At the DFT-LDA level, GeSnS2Se2 (Pm) (remark: doubtful: it includes the strain energy of another functional's geometry) shows an E_f of -0.30 eV/atom. According to DFT-LDA, HfPdNi2Ge2 (P4mm) (biaxially strained by +3% in the (001) plane, cell otherwise fixed) has a calculated energy band gap of 0.00 eV. At the r2SCAN+D3(BJ) level, Ti4AuC2S (P-6m2) (in the V4AuC2S lattice) shows a calculated energy band gap of 0.00 eV. According to SevenNet-l3i5 (machine-learned potential), fct CoPt (-2% axial strain in the [001] direction) has an E_strain of 2.759 meV atom⁻¹ and a σ (uniaxial, tension positive) of -3.175 GPa. At the MS1 level, Sr4Li3AgAs4 (Imm2) (remark: doubtful: it includes the strain energy of another functional's geometry) shows an E_f of -1.03 eV/atom. According to HSE, BaCrSO (P2_1/m) has a largest local magnetic moment (spin contribution) of 3.043 μ_B. According to PET-MAD-S 1.6 (machine-learned potential), AgMg2AlS4 (I-42m) has an atomic volume of 22.0 A^3/atom. According to PBEsol+SOC, YGaSi2 (P4/mmm) (in the YGaAl2 lattice) has a DOS within ~0.2 eV of E_F of 0.377 states/eV per atom. According to r²SCAN, FrMnCl3 (P6_3/mmc) (remark: not the ground state) has a total magnetic moment per atom of 1.00 μB/atom. At the HSE level, TiTe2 (P6_3/mmc) shows a calculated energy band gap of 0.00 eV. In the lab, TiTe2 (P-3m1) shows a band gap of 0 eV (metallic, no gap). At the r²SCAN level, Zn2SnSiAs4 (I-4) shows an atomic volume of 23.3 A^3/atom. According to HSEsol, CsSrCO3F (P-6m2) has a calculated energy band gap of 5.90 eV. According to r²SCAN, Cu3AlS4 (I-42m) (+1.5% axial strain in the [001] direction) has an atomic volume of 17.9 A^3/atom. At the GGA-PBEsol level, NbVMo2 (P4/mmm) shows a DOS within ~0.2 eV of E_F of 0.667 states/eV per atom, an avg. Fermi velocity v_F of 6.837 10⁵ m/s, an arithmetic mean of the Voigt and Reuss shear moduli of 84.19 GPa, a polycrystalline Young's modulus (Hill) of 225.6 GPa, a C11 of 342.9 GPa and a C12 of 213.8 GPa. At the r²SCAN level, Au3Ag (P-6m2) shows a room-temperature resistivity of 3.4 μΩ·cm. At the HSE level, Mg2HfO4 (Fd-3m) (16 GPa) shows a calculated energy band gap of 6.52 eV. At the TPSS level, TeO3 (R-3c) (+0.8% (10-10) biaxial strain) shows a calculated energy band gap of 1.52 eV. When unstrained TeO3 (R-3c) is measured, the optical gap is 3.1 eV (at an unstated temperature, by diffuse reflectance). According to HSE, HgMg4Se2Te3 (R3m) has an E_f of -0.99 eV/atom. According to optB88-vdW, Sr3GaO (Pm-3m) has an atomic volume of 26.8 A^3/atom. At the GGA-PBEsol level, Mg3IrGa3Ge2 (P-62m) (remark: doubtful) shows a DOS within ~0.2 eV of E_F of 0.359 states/eV per atom. At the r²SCAN level, BaCuO4 (P-1) shows a calculated energy band gap of 0.88 eV. According to r²SCAN, K2ScH5 (P4/mmm) (in the K2AlH5 lattice) has a lowest optical phonon frequency at Γ (imaginary shown as negative) of -360.9 1/cm, an average high-frequency dielectric constant of 2.987, a directionally averaged long-wavelength refractive index of 1.728 and a birefringence (n_e − n_o) of 0.125. At the DFT-LDA level, SeO2 (P42/mbc) (-3% biaxial strain in the (001) plane) shows an atomic volume of 12.9 A^3/atom. Experiment gives unstrained SeO2 (P42/mbc) a volume of 14.65 Å³/atom (173 K, diffraction). According to PBEsol+DMFT, V4TiO8 (C2/m) (remark: not the ground state) has a largest local d moment surviving at long times in the paramagnet of 1.924 μ_B and a maximum instantaneous local moment of a d shell of 2.152 μ_B.